{"formula": "pyrochlore V2Lu2O7", "sg": "#227", "case": "uniaxial [110] strain of +2.4%", "xc": "BLYP", "density of states within about 0.4 eV of the Fermi energy [states/eV per atom]": 0.440, "spin polarization ratio near the Fermi energy [%]": 98.80, "largest on-site spin moment [Bohr magnetons]": 1.011, "lab value": "unstrained V2Lu2O7 (Fd-3m): ordered moment 0.97 μB (powder, for V, 5 K, SQUID saturation moment per V)"}
{"formula": "1T-NbTe2", "sg": "P-3m1", "xc": "vdW-DF3-opt1", "density of states within about 0.4 eV of the Fermi energy [states/eV per atom]": 0.621}
{"formula": "Zn12Mn", "sg": "#204", "xc": "PBEsol", "density of states within about 0.4 eV of the Fermi energy [states/eV per atom]": 0.406, "spin polarization ratio near the Fermi energy [%]": -8.92, "largest on-site spin moment [Bohr magnetons]": 2.301}
{"formula": "Sn6Cu3NiCo2", "sg": "#148", "case": "at 12 GPa", "xc": "r2SCAN", "density of states within about 0.4 eV of the Fermi energy [states/eV per atom]": 0.469}
{"formula": "GaBaSi", "sg": "#187", "xc": "LDA", "density of states within about 0.4 eV of the Fermi energy [states/eV per atom]": 0.472}
{"formula": "ordered ZrS0.5Se1.25Te0.25", "sg": "#156", "case": "with the lattice vectors of Sn4S2Se5Te", "xc": "HISS+SOC", "density of states within about 0.4 eV of the Fermi energy [states/eV per atom]": 0.148}
{"formula": "Ga2Zn3Pd3Ba3Si", "sg": "#8", "xc": "optPBE-vdW", "density of states within about 0.4 eV of the Fermi energy [states/eV per atom]": 0.627}
{"formula": "Nb2Sc5O12", "sg": "#12", "case": "(100) in-plane biaxial strain of -1.5%", "xc": "PBEsol", "density of states within about 0.4 eV of the Fermi energy [states/eV per atom]": 0.056, "ΔE vs. the undeformed cell [meV atom⁻¹]": 4.508, "avg. in-plane stress (+ = tension) [GPa]": -4.399}
{"formula": "Ti3ZrHf2N6", "sg": "#12", "case": "uniaxial [100] strain of +1.6%", "xc": "HSE03+SOC", "density of states within about 0.4 eV of the Fermi energy [states/eV per atom]": 0.334, "ΔE vs. the undeformed cell [meV atom⁻¹]": 3.189, "stress along the uniaxial loading direction (positive for tension) [GPa]": 6.042}
{"formula": "LaSi4Ge", "sg": "Cm", "xc": "r2SCAN", "density of states within about 0.4 eV of the Fermi energy [states/eV per atom]": 0.419, "maximum phonon frequency at Γ (simulation cell) [cm-1]": 401.9, "ΔE_mix vs. Immm LaGe5 and Immm LaSi5 [meV atom⁻¹]": 16.84}
{"formula": "Ga2AlPt9", "sg": "#164", "xc": "HSE06", "density of states within about 0.4 eV of the Fermi energy [states/eV per atom]": 0.477, "maximum phonon frequency at Γ (simulation cell) [cm-1]": 228.9, "ΔE_mix vs. Pm-3m Pt3Al and Pm-3m Pt3Ga [meV atom⁻¹]": 0.369}
{"formula": "VMoO5 (vanadyl molybdate)", "sg": "#85", "xc": "LDA+SOC", "density of states within about 0.4 eV of the Fermi energy [states/eV per atom]": 0.232, "largest on-site spin moment [Bohr magnetons]": 0.619, "largest magnitude of the atomic orbital moment μL [Bohr magnetons]": 0.028, "lab value": "ordered moment 0.41 μB (for V, 2 K, neutron powder diffraction)"}
{"formula": "Sc2InYTe2", "sg": "#99", "xc": "PBEsol", "density of states within about 0.4 eV of the Fermi energy [states/eV per atom]": 0.878}
{"formula": "ZrY2P3", "sg": "#69", "xc": "vdW-DF2", "density of states within about 0.4 eV of the Fermi energy [states/eV per atom]": 0.323}
{"formula": "Ti4MoPt", "sg": "P4/mmm", "xc": "LDA", "density of states within about 0.4 eV of the Fermi energy [states/eV per atom]": 1.266}
{"formula": "MnAl4", "sg": "Im-3m", "xc": "MVS", "density of states within about 0.4 eV of the Fermi energy [states/eV per atom]": 0.301, "largest on-site spin moment [Bohr magnetons]": 2.032}
{"formula": "Hf4GeC3", "sg": "#221", "xc": "MGGAC", "density of states within about 0.4 eV of the Fermi energy [states/eV per atom]": 0.128}
{"formula": "NbMo2In9", "sg": "Fmmm", "xc": "HSE06", "density of states within about 0.4 eV of the Fermi energy [states/eV per atom]": 0.166, "spin polarization ratio near the Fermi energy [%]": 27.19, "largest on-site spin moment [Bohr magnetons]": 1.176, "ΔE_mix vs. I4/mmm MoIn3 and I4/mmm NbIn3 [meV atom⁻¹]": 5.110}
{"formula": "ordered Zr3Sn0.5Si0.5", "sg": "#200", "xc": "HSE06", "density of states within about 0.4 eV of the Fermi energy [states/eV per atom]": 1.029, "isotropic shear modulus μ (Hill approximation) [GPa]": 43.88, "E_VRH [GPa]": 115.8, "maximum phonon frequency at Γ (simulation cell) [cm-1]": 240.3, "ΔE_mix vs. Pm-3n Zr3Si and Pm-3n Zr3Sn [meV atom⁻¹]": 17.16, "isotropic Poisson ratio (VRH)": 0.320}
{"formula": "Bi2InSc6S3", "sg": "#12", "case": "with the lattice vectors of Sc6InGa2S3", "xc": "r2SCAN", "density of states within about 0.4 eV of the Fermi energy [states/eV per atom]": 0.547}
{"formula": "Ir3Si", "sg": "#140", "xc": "WC", "density of states within about 0.4 eV of the Fermi energy [states/eV per atom]": 0.599}
{"formula": "IrNb3", "sg": "#223", "xc": "vdW-DF2", "density of states within about 0.4 eV of the Fermi energy [states/eV per atom]": 0.826}
{"formula": "CrSe2 (chromium diselenide)", "sg": "#205", "xc": "r2SCAN", "density of states within about 0.4 eV of the Fermi energy [states/eV per atom]": 0.365, "spin polarization ratio near the Fermi energy [%]": 35.11, "largest on-site spin moment [Bohr magnetons]": 2.843}
{"formula": "PdMoHf2", "sg": "#65", "xc": "r2SCAN", "density of states within about 0.4 eV of the Fermi energy [states/eV per atom]": 0.643}
{"formula": "AgAu2CuCs4", "sg": "#25", "xc": "SCAN+rVV10", "density of states within about 0.4 eV of the Fermi energy [states/eV per atom]": 0.229}
{"formula": "ReMnSrBa2O8", "sg": "#160", "xc": "LDA", "density of states within about 0.4 eV of the Fermi energy [states/eV per atom]": 0.646, "spin polarization ratio near the Fermi energy [%]": 18.60, "largest on-site spin moment [Bohr magnetons]": 1.950}
{"formula": "Fe3GaSi2", "sg": "P6/mmm", "xc": "r2SCAN", "density of states within about 0.4 eV of the Fermi energy [states/eV per atom]": 0.349, "largest on-site spin moment [Bohr magnetons]": 2.030}
{"formula": "InTaTe4", "sg": "P2/c", "xc": "PBEsol", "density of states within about 0.4 eV of the Fermi energy [states/eV per atom]": 0.498}
{"formula": "RhMo2Nb2Ta", "sg": "#107", "xc": "r²SCAN+SOC", "density of states within about 0.4 eV of the Fermi energy [states/eV per atom]": 0.648}
{"formula": "SnAu", "sg": "#139", "xc": "LDA (VWN)", "density of states within about 0.4 eV of the Fermi energy [states/eV per atom]": 0.468}
{"formula": "TaBaO3", "sg": "#65", "case": "with the lattice vectors of SrTaO3", "xc": "r2SCAN", "density of states within about 0.4 eV of the Fermi energy [states/eV per atom]": 0.219}
{"formula": "Sc6As2PSe3", "sg": "#12", "case": "uniaxial [100] strain of +2.4%", "xc": "LDA", "density of states within about 0.4 eV of the Fermi energy [states/eV per atom]": 0.390, "ΔE vs. the undeformed cell [meV atom⁻¹]": 5.029, "stress along the uniaxial loading direction (positive for tension) [GPa]": 3.616}